MgZn4S3Se2 (space group R3m) by PBE => a-axis length 3.967 Å, c-axis lattice parameter 48.66 Å, volumetric mass density 4.055 g cm⁻³, mean nearest-neighbour (NN) spacing 2.405 Å, minimum distance from S to its nearest neighbors 2.354 Å, longest S–neighbour distance in the first coordination sphere 2.471 Å
Ti4Sn2CN (space group P-3m1) by PET-OMat-S (machine-learned potential) => incompressibility 132 GPa
KZnP (space group P63/mmc), +2% biaxial strain in the (0001) plane, other dimensions held by PET-OMat-S+D3(BJ) (machine-learned potential) => elastic strain energy 9.027 meV/atom, mean in-plane stress σ∥ (positive = tensile) 2.873 GPa
monoclinic Co3Ni3P2As4 (space group Cm), (010) plane strained biaxially by +0.8% by PBEsol => electronic density of states near the Fermi level (within about 0.4 eV) 0.472 states/eV per atom, elastic strain energy 1.078 meV/atom, mean in-plane stress σ∥ (positive = tensile) 1.757 GPa
orthorhombic BiSbSeTe2 (space group Imm2), +2.25% uniaxial deformation along [100] by PBE => a-axis length 4.544 Å, lattice constant b 6.270 Å, c-axis lattice parameter 22.07 Å, volumetric mass density 7.024 g cm⁻³, mean nearest-neighbour (NN) spacing 3.068 Å, minimum distance from Sb to its nearest neighbors 2.935 Å
rhombohedral Cs2LiScCl6 (space group R-3m), (10-10) plane strained biaxially by +2.4% by PET-MAD-S 1.6 (machine-learned potential) => volume per atom 28.6 Å3/atom; vs experiment: unstrained Cs2LiScCl6 (R-3m): volume 27.66 Å³/atom (diffraction)
half-Heusler NiMnSb (space group F-43m) by TPSS => magnetization M 1.33 μB per atom; vs experiment: saturation moment per atom 1.28 μB (C1b)
orthorhombic MnNiVO4 (space group Cmcm) by PBE+U => formation energy per atom -1.82 eV/atom
tetragonal Fe3Co2Ni (space group P4/mmm) by PBE => volume per atom 11.5 Å3/atom
orthorhombic ordered Si0.5Sn0.5 (space group Pmma), (100) plane strained biaxially by -2.4% by PET-MAD-S 1.6 (machine-learned potential) => elastic strain energy 11.24 meV/atom, mean in-plane stress σ∥ (positive = tensile) -2.821 GPa
orthorhombic NbPt2Si3 (space group Pmc21) by LDA => a-axis length 3.547 Å, lattice constant b 9.244 Å, c-axis lattice parameter 5.458 Å, volumetric mass density 10.53 g cm⁻³, mean nearest-neighbour (NN) spacing 2.443 Å
zinc-blende CdSe, (111) plane strained biaxially by +0.75% by PBEsol0 => computed lowest direct band-gap energy E_dir 1.733 eV; vs experiment: unstrained CdSe (sphalerite, F-43m): band gap 1.7 eV (300 K, direct)